Ni2Mo3O8 (P63mc) by r²SCAN+U => volume 10.9 Å³ per atom
Sc2TiAl (P63/mcm) by DFT-r2SCAN => volume 20.0 Å³ per atom
Zn₃TeS₂ (Cc) by DFT-r2SCAN => volume 22.3 Å³ per atom
CuInSn₂SiN₄ (P2₁/c) by r²SCAN+rVV10 => volume 14.6 Å³ per atom
MoFe₃Al₆Si₂ (P4/nmm) by DFT-PBEsol => volume 12.8 Å³ per atom
MnRhB (Pnma) by DFT-r2SCAN => volume 11.4 Å³ per atom
Al₃B (P6̄m2) by DFT-r2SCAN => volume 13.4 Å³ per atom
Fe₉O₁₄ (P1̄) by r²SCAN+U => volume 10.2 Å³ per atom
TiMnFeGa (F-43m) by r²SCAN+rVV10 => volume 13.5 Å³ per atom
CaZrO (P3m1) by DFT-r2SCAN => volume 17.7 Å³ per atom
Sc₂Te₂S (C2/c) by r²SCAN+rVV10 => volume 26.5 Å³ per atom
NbFe₂Rh₃ (P4/mmm) by DFT-r2SCAN => volume 14.0 Å³ per atom
TiAuP (P3m1) by r²SCAN+rVV10 => volume 17.8 Å³ per atom
Fe₃Zn₃As₄ (P4̄m2) by r²SCAN+rVV10 => volume 18.5 Å³ per atom
Fe4OTe5 (Pmc21) by DFT-r2SCAN => volume 29.4 Å³ per atom
Ca₂Ag₂SiO₅ (P1̄), no spin by DFT-r2SCAN => volume 14.1 Å³ per atom
Ba₂Mn₂P₃H (Cmcm) by DFT-r2SCAN => volume 23.4 Å³ per atom
InTaF8 (Fmm2) by r²SCAN+rVV10 => volume 12.2 Å³ per atom
RbNaO (P4/nmm) by DFT-r2SCAN => volume 17.8 Å³ per atom
SrLaCoSbO₆ (R3) by r²SCAN+U => volume 12.8 Å³ per atom
CrGe₄ (C2) by DFT-r2SCAN => volume 18.4 Å³ per atom
Sr2GaRuO6 (I4/m) by DFT-r2SCAN => volume 11.8 Å³ per atom
FeCoGe2 (P-31m) by DFT-r2SCAN => volume 14.1 Å³ per atom
Ba2CoS3 (Pnma) by DFT-r2SCAN => volume 26.5 Å³ per atom
ZrTiF6 (Fm-3m) by r²SCAN+U => volume 17.6 Å³ per atom; vs observed: volume = 17.29 Å³/atom (diffraction)
ordered Sc₀.₆In₀.₄N (P4/nmm) by DFT-r2SCAN => volume 11.9 Å³ per atom
Rb₂CdOF₂ (Immm) by r²SCAN+rVV10 => volume 19.6 Å³ per atom
Li₃AlSiO₄(CO₃) (P1̄) by DFT-HSE06 => volume 9.6 Å³ per atom
BaSrAg2Bi2 (Pnnm) by r²SCAN+rVV10 => volume 31.2 Å³ per atom
Mn₁₁Pb₂As₆ (P3̄m1) by DFT-r2SCAN => volume 19.2 Å³ per atom
CsK2NaGe2Si2 (Pnma) by DFT-r2SCAN => volume 33.0 Å³ per atom
Mg₂CrWO₆ (P1) by r²SCAN+U => volume 10.3 Å³ per atom